| Crystal | Symmetry | Case | Method | Remark | Result | experiment |
|---|---|---|---|---|---|---|
| SnSi₃Ge₄ | Cm, no. 8 | neutral germanium vacancy defect (site 6 of 8), 48-atom cell | DFT (PBE) | - | average outward displacement of the defect's nearest neighbors -0.630 angstrom; displacement d_max of the most displaced host atom 2.178 angstrom | - |
| 4H-Ag | P63/mmc | (0001) surface, 4.7 Å film | PET-OMat-S (machine-learned potential) | - | surface formation energy 0.70 J/m2 | Ag (Fm-3m): mean surface energy = 1.14 J/m² (crystal-vapor) |
| TiMoCu₂ intermetallic | Pmn2₁, no. 31 | (100) surface, 8.8 Å film | vdW-DF | - | work function φ 4.19 eV | - |
| β-InSe | P63/mmc | sheet, 1 layer | rev-vdW-DF2 | - | electron affinity (EA) 4.69 eV | InSe (layered, R3m): electron affinity = 4.45 eV (few layers) |
| aluminum thiophosphate | I222, no. 23 | substitutional iodine impurity at the sulfur site, 4.17% I | optB88-vdW | - | largest atomic spin magnetic moment 0.315 Bohr magnetons | - |
| Ca₃CdO₄ (calcium cadmium oxide) | P4/mmm, no. 123 | (110) surface, 9.5 Å film | DFT (PBEsol) | - | surface formation energy 0.70 J/m2 | - |
| Mo₂SSe₃ | Cm, no. 8 | 2D sheet, 3 layers | PBE+D3(BJ) | doubtful | ionization potential (IP) 4.59 eV | - |
| In₂GaAl₂P₅ (indium gallium aluminum phosphide) | R3m, no. 160 | (11-20) surface, 8.0 Å film | r2SCAN0 | - | electron affinity (EA) 3.57 eV | - |
| Li3Sb | Fm-3m | neutral Sb vacancy, 64-atom cell, Li-rich | DFT (PBEsol) | doubtful | E_form 0.72 eV | - |
| WMoS2Se2 | P3m1 | P substituting for Se (site 1 of 4), 1 in 16 | optB88-vdW | - | calculated HOMO-LUMO gap 0.000 eV | - |
| Mo₃ReS₅TeSe₂ | Pm, no. 6 | - | DFT (LDA) | - | average DOS within approximately ±0.4 eV of the Fermi level 0.281 states/eV per atom | - |
| lithium chloride | Immm, no. 71 | neutral chlorine vacancy defect, under +1.5% of biaxial strain in the (110) plane, 54-atom cell, Cl-rich | DFT (PBEsol) | - | E_form 4.64 eV | - |
| TaNbRu₂ intermetallic | P4/mmm, no. 123 | substitutional tungsten impurity at the tantalum site, 1 in 8 | DFT (PBE) | - | average DOS within approximately ±0.4 eV of the Fermi level 0.868 states/eV per atom | - |
| InGaP₂ (indium gallium phosphide) | P3m1, no. 156 | (11-20) surface, 4.0 Å film | DFT (PBEsol) | - | surface formation energy 0.55 J/m2 | - |
| HgMg4Te5 | I-4 | (100) surface, 20.4 Å film | DFT (r2SCAN) | - | surface formation energy 0.53 J/m2 | - |
| Hf₄S₃TeSe₄ | - | 2D sheet | DFT (PBE) | - | alloy formation energy referenced to the corresponding Hf₄S₃Se₅ and Hf₄S₃Te₅ sheets 2.441 meV atom⁻¹ | - |